DFT results

HgMg2I4 (R-3m, rhombohedral) / vdW-DF2 / enthalpy of formation: -1.18 eV/atom
Cd7Se2Te5 (C2/m, monoclinic) / r2SCAN meta-GGA (remark: doubtful: it includes the strain energy of another functional's geometry) / enthalpy of formation: -0.45 eV/atom
Ti3VC2Si2 (Pmm2, orthorhombic) / HSE06 hybrid DFT / enthalpy of formation: -0.35 eV/atom
TiV4W (F-43m) / HSE06 hybrid DFT / enthalpy of formation: -0.05 eV/atom
La3HfSc2Ga6 (Cmmm) / r2SCAN meta-GGA / enthalpy of formation: -0.59 eV/atom
BiInNa2I6 (R3, rhombohedral) / PET-OMAD-S (machine-learned potential) / enthalpy of formation: -0.89 eV/atom
ordered In0.5Al0.5Sn (P4/mmm, tetragonal) / r2SCAN meta-GGA / enthalpy of formation: 0.20 eV/atom
CsKPdCl4 (Pmmm) / WC (remark: doubtful: it includes the strain energy of another functional's geometry) / enthalpy of formation: -1.43 eV/atom
Ta2GaAlCa2O10 (C2, monoclinic) / r²SCAN+D3(BJ) (remark: doubtful: it includes the strain energy of another functional's geometry) / enthalpy of formation: -3.15 eV/atom
Al3RhY3Ge2 (P-62m, hexagonal) / HSE06 hybrid DFT (remark: doubtful: it includes the strain energy of another functional's geometry) / enthalpy of formation: -1.03 eV/atom
GaNbO4 (F-43m) / MACE-MPA-0 (machine-learned potential) / enthalpy of formation: -2.39 eV/atom
Ta4CN (I-4m2, tetragonal) / HSE06 hybrid DFT (remark: doubtful: it includes the strain energy of another functional's geometry) / enthalpy of formation: -0.70 eV/atom
GaMoTa (I4mm, tetragonal) / PET-OMat-S (machine-learned potential) / enthalpy of formation: -0.16 eV/atom
Ga3SrBa2 (P-1, triclinic) / DFT-LDA (remark: doubtful: it includes the strain energy of another functional's geometry) / enthalpy of formation: -0.38 eV/atom
Cu3FrS2 (P-3m1, trigonal) / r²SCAN+SOC / enthalpy of formation: -0.61 eV/atom
ordered GeS0.8Se0.2 (I4/mmm, tetragonal) / TM (remark: doubtful: it includes the strain energy of another functional's geometry) / enthalpy of formation: -0.22 eV/atom
ordered Cd0.6Mg0.4Te (Imm2, orthorhombic) / r2SCAN meta-GGA / enthalpy of formation: -0.76 eV/atom
zirconium monogermanide (Fm-3m, cubic) / RPA@r²SCAN / enthalpy of formation: -0.76 eV/atom
ordered Mg0.6Zn0.4S (R-3m, rhombohedral) / MACE-MPA-0 (machine-learned potential) / enthalpy of formation: -1.05 eV/atom
VW2Si2Ge (Cmmm, orthorhombic) / r²SCAN+D3(BJ) / enthalpy of formation: 0.14 eV/atom
GaZn2Ti3 (P4/mmm, tetragonal) / r2SCAN meta-GGA / enthalpy of formation: -0.33 eV/atom
MnNi2Ga (P4/mmm) / SevenNet-0 (machine-learned potential) (remark: doubtful: it relaxed to a cell whose proportions differ from the given one's by over 8%) / enthalpy of formation: -0.25 eV/atom [expt.: MnNi2Ga (Fm-3m): formation enthalpy -119 kJ/mol (give or take 0.04, by high-temperature direct reaction calorimetry)]
Ni7CoTi4 (P2/m, monoclinic) / r2SCAN meta-GGA / enthalpy of formation: -0.33 eV/atom
Ge2C3 (Imma, orthorhombic) / r2SCAN meta-GGA / enthalpy of formation: 0.86 eV/atom